Within PET-OMAD-S (machine-learned potential), a neutral Vac_Hf center in a sheet of Hf2SnS6 (pure-element reservoirs, 27-atom supercell) is found to have a formation energy of 7.10 eV. Within GGA-PBE, zinc-blende indium monobismuthide is found to have an average volume per atom of 40.3 Å3/atom. Measurements on InBi (P4/nmm) find a volume of 29.88 Å³/atom (diffraction).